First-principles data

| compound | symmetry | system | method | remark | result | measured |
|---|---|---|---|---|---|---|
| GaTaO4 (gallium tantalum oxide) | C2/m, no. 12 | (100)-oriented surface, 12.0 Å slab | HSE | - | calculated band gap 3.27 eV | bulk GaTaO4 (P2/c): band gap 4.61 eV (powder, diffuse reflectance) |
| ordered AlAs0.6Sb0.4 | R3m, no. 160 | - | r²SCAN | - | hole mass (harmonic mean over directions) 0.250 m_e | - |
| intermetallic Pd2CuSn | P4/mmm, no. 123 | neutral Cu vacancy (VCu), 32-atom host supercell | GGA-PBEsol | - | density of states within about 0.4 eV of the Fermi level 0.464 states/eV per atom | - |
| intermetallic Pt7Ag5 | P2/m, no. 10 | neutral Ag-on-Pt antisite (AgPt) (next to 5 Ag and 7 Pt), 24-atom host supercell | HSE | - | density of states within about 0.4 eV of the Fermi level 0.518 states/eV per atom | - |
| (11-20) Eu2PBr surface | R-3m, no. 166 | 8.4 Å slab | r²SCAN | - | spin polarisation near the Fermi level 99.98 %; largest spin moment on one atom 6.600 μB | - |
| (110) intermetallic Ta5Ru3 surface | P4/mmm, no. 123 | 11.2 Å slab | r²SCAN | - | work function 4.49 eV | - |
| RbK2I3 (rubidium potassium iodide) | P-3m1, no. 164 | (10-10)-oriented surface, 13.1 Å slab | vdW-DF3-opt2 | doubtful: it includes the strain energy of another functional's geometry | surface energy 0.34 J/m2 | - |
| Sr3Zn6Ga3PbGe2 | Fmm2, no. 42 | - | PET-OMAD-S (machine-learned potential) | - | bulk modulus 55 GPa | - |
| intermetallic V6Mo2Mn | C2/m, no. 12 | - | MACE-MPA-0 (machine-learned potential) | - | lowest optical phonon at the zone centre (negative if imaginary) 145.3 cm⁻¹ | - |
| LaYLu2O6 | Pmn21 | - | OFR2 | doubtful: it includes the strain energy of another functional's geometry | energy of mixing from LaLuO3 and YLuO3 in the Pnma structure 3.967 meV/atom | - |
| NdTlSe2 (neodymium thallium selenide) | R-3m, no. 166 | - | r²SCAN | not the ground state | largest spin moment on one atom 2.724 μB | - |
| CaSc4Pd5 | - | (110) film, about 9 Å thick (on the ordered crystal's own axes), with Ba for the outermost Ca | GGA-PBEsol | - | density of states within about 0.2 eV of the Fermi level 0.641 states/eV per atom | - |